Within HSEsol, La3S4 (I-43d, cubic) is found to have a formation energy per atom of -2.43 eV atom⁻¹. Experiment gives it a formation enthalpy of -401 kcal/mol (298 K). SnP2S6 (R3, rhombohedral) was studied in PBEsol, where its formation energy per atom equals -0.30 eV atom⁻¹. La4Ni3O10 (Cmce) was studied in vdW-DF-cx, where its formation energy per atom equals -2.52 eV atom⁻¹. Within PET-MAD (a learned potential that was trained on r2SCAN), at its own relaxed structure and not DFT's, α-Li2O is found to have a formation energy per atom of -2.00 eV atom⁻¹. Measurements on Li2O (Fm-3m) find a formation enthalpy of -598 kJ/mol (298 K, Kubaschewski thermochemical tables). Within MACE-MPA-0 (a learned potential that was trained on PBE), at its own relaxed structure and not DFT's, C15 GdFe2 (Fd-3m) is found to have a formation energy per atom of -0.02 eV atom⁻¹. As measured, GdFe2 (Fd-3m) has a formation enthalpy of -34.79 kJ/mol (298 K, solution calorimetry in molten Al). Within HSE06, BiCsGeS4 (P2_1/c, monoclinic) is found to have a formation energy per atom of -0.71 eV atom⁻¹. Within LDA, Tl2O3 (Ia-3) is found to have a formation energy per atom of -0.94 eV atom⁻¹. Experimentally, Tl2O3 (Ia-3) has a formation enthalpy of -390.6 kJ/mol (298 K). Within rev-vdW-DF2, Li2ZrF6 (P-31m) is found to have a formation energy per atom of -3.55 eV atom⁻¹. fergusonite NbSmO4 was studied in PBE, where its formation energy per atom equals -3.14 eV atom⁻¹. Within PBE, Cu2O(SO4) (C2/m) is found to have a formation energy per atom of -0.90 eV atom⁻¹. Experimentally, Cu2O(SO4) (C2/m) has a formation enthalpy of -917 kJ/mol, or -1.188 eV/atom (powder, 298.15 K, HCl solution calorimetry). Within r2SCAN+rVV10, corrected for spin-orbit coupling, Sn3ZnCs2Se8 (P2_12_12_1, orthorhombic) is found to have a formation energy per atom of -0.80 eV atom⁻¹. Within revPBE, γ-Ge3N4 is found to have a formation energy per atom of 0.25 eV atom⁻¹. When Ge3N4 (phase not stated) is measured, the formation enthalpy is -65.3 kJ/mol (298 K). Within MS2, Rb2Cu2TiS4 (P42/mcm) is found to have a formation energy per atom of -1.10 eV atom⁻¹. CsCl-type GaRu was studied in r2SCAN-L, where its formation energy per atom equals -0.27 eV atom⁻¹. When it is measured, the formation enthalpy is -70.8 kJ/mol, or -0.3669 eV/atom (powder, high-temperature direct synthesis calorimetry). Within AM05, Al3Ni2Ce (P6/mmm, hexagonal) is found to have a formation energy per atom of -0.57 eV atom⁻¹. Within r2SCAN+D4, AuCdCsS2 (Cmme, orthorhombic) is found to have a formation energy per atom of -0.87 eV atom⁻¹. Within LDA, bixbyite Gd2O3 is found to have a formation energy per atom of -3.80 eV atom⁻¹. Measurements on Gd2O3 (Ia-3) find a formation enthalpy of -434 kcal/mol (298 K). Within revPBE+D3, monoclinic Li2ZrO3 (C2/c) is found to have a formation energy per atom of -2.79 eV atom⁻¹. When Li2ZrO3 (C2/c) is measured, the formation enthalpy is -1762.3 kJ/mol (298 K). BaMn2Sb2 (I4/mmm) was studied in revPBE+D3 (remark: D3 may have made this false), where its formation energy per atom equals -0.58 eV atom⁻¹. Ba2RbP5O15 (Pc, monoclinic) was studied in HSE06+D3, where its formation energy per atom equals -2.64 eV atom⁻¹. Within r2SCAN-L, Cr3Si-type AlNb3 is found to have a formation energy per atom of -0.21 eV atom⁻¹. In experiments on AlNb3 (Pm-3n), the formation enthalpy is -77 kJ/mol (powder, 298 K, Knudsen effusion vapour pressure). Within r2SCANh, pyrite-type OsTe2 is found to have a formation energy per atom of -0.20 eV atom⁻¹. wolframite-type WNiO4 was studied in rev-vdW-DF2, where its formation energy per atom equals -1.81 eV atom⁻¹. In the lab, WNiO4 (P2/c) shows a formation enthalpy of -1128.8 kJ/mol (monoclinic, 298 K). beta-SrCN2 (R-3m) was studied in PBE, where its formation energy per atom equals -0.84 eV atom⁻¹. Experimentally, SrCN2 (phase not stated) has a formation enthalpy of -72.5 kcal/mol (298 K). Within rev-vdW-DF2, ICl (P21/c) is found to have a formation energy per atom of -0.24 eV atom⁻¹. In experiments on it, the formation enthalpy is -8.44 kcal/mol, or -0.183 eV/atom (α, 298 K). Within rev-vdW-DF2, SnHf2C MAX phase (P6_3/mmc, hexagonal) is found to have a formation energy per atom of -0.81 eV atom⁻¹. spinel Cr2CdO4 was studied in HSE06+D3, where its formation energy per atom equals -2.06 eV atom⁻¹. Li2In2SiSe6 (Cc) was studied in PBE, where its formation energy per atom equals -0.76 eV atom⁻¹. Within r2SCAN+D3, Cu2Sc (I4/mmm, tetragonal) is found to have a formation energy per atom of -0.24 eV atom⁻¹. Within AM05, A15 GaMo3 is found to have a formation energy per atom of -0.20 eV atom⁻¹. As measured, it has a formation enthalpy of -66.4 kJ/mol (powder, high-temperature direct synthesis calorimetry). A15 IrTi3 was studied in AM05, where its formation energy per atom equals -0.56 eV atom⁻¹. Within RPA, MoPt2-type Pt2V (using the r²SCAN-relaxed structure) is found to have a formation energy per atom of -0.58 eV atom⁻¹. In experiments on Pt2V (Immm), the formation enthalpy is -111.6 kJ/mol (direct synthesis calorimetry at 1473 K).